Li2ScAsS4 (C2/m, monoclinic)
functional: LDA
directionally averaged hole effective mass (harmonic mean): 0.742 m0

YInN2 (Pmmn, orthorhombic)
functional: PBEsol
E − E(Cmmm ordering): -18.38 meV/atom

tetragonal ZrOS (P4/nmm), -0.75% biaxial strain in the (001) plane
functional: r2SCAN
effective mass of electrons: 0.43 m0

LaCrGe3 (P63/mmc, hexagonal), -1.5% [11-20] uniaxial strain
functional: vdW-DF-cx
calculated Eg: 0.00 eV
experiment: unstrained LaCrGe3 (hexagonal, P63/mmc): band gap = 0 eV (metallic, no gap)

A-type Eu2O3 (P-3m1)
functional: LDA
density of states within about 0.2 eV of the Fermi energy: 1.889 states/eV per atom
spin polarization near the Fermi level: 100 %
largest local magnetic moment (spin contribution): 6.089 Bohr magnetons

Cs2CuInBr6 (I4/mmm), +1.5% biaxial strain in the (110) plane, other dimensions held
functional: PBE+D3
remark: doubtful
directionally averaged hole effective mass (harmonic mean): 1.034 m0

AlB6N7 (Fmm2, orthorhombic)
functional: SevenNet-l3i5+D3(BJ) (machine-learned potential)
cell volume per atom: 9.8 Å3/atom

Li2TaNbSe6 (R3, rhombohedral)
functional: HSE06@PBE
calculated minimum direct band gap: 1.106 eV

33R-silicon carbide, +0.5% [1-100] uniaxial strain
functional: PBE
remark: doubtful: the k-points may have missed a band edge, or a crossing of bands
effective mass of electrons: 0.50 m0
experiment: unstrained SiC (alpha, wurtzite, P63mc): electron mass = 0.6 m_e (300 K)

LiRh3 (Imm2, orthorhombic), (100)-plane biaxial strain: -0.8%
functional: PBE
a-axis lattice constant: 2.692 Å
unit-cell parameter b: 8.583 Å
cell length c: 4.643 Å
theoretical density: 9.774 g/cc
mean nearest-neighbour distance: 2.589 Å
shortest Rh–X distance (X in the first shell): 2.577 Å

zinc-blende GaAs (F-43m)
functional: Tersoff (force field)
cell volume per atom: 22.6 Å3/atom
experiment: volume = 22.59 Å³/atom (diffraction)

MgZn2Te3 (P3m1)
functional: PBE
theoretical density: 4.802 g/cc
mean nearest-neighbour distance: 2.702 Å
a-axis lattice constant: 4.423 Å
cell length c: 21.96 Å
mean bond length between the Te site and its 4 nearest neighbours: 2.722 Å